Q: What does HSE06 give for a nanosheet of indium gallium sulfide (InGaS2) [P3m1] (thickness 1 layer)?
A: The calculated lowest direct band-gap energy E_dir is 3.078 eV.

Q: What does LDA give for beta-potassium bismuth disulfide?
A: The calculated lowest direct band-gap energy E_dir is 1.629 eV.
Measurements on KBiS2 (alloy, Fm-3m) find a band gap of 1.23 eV (diffuse reflectance).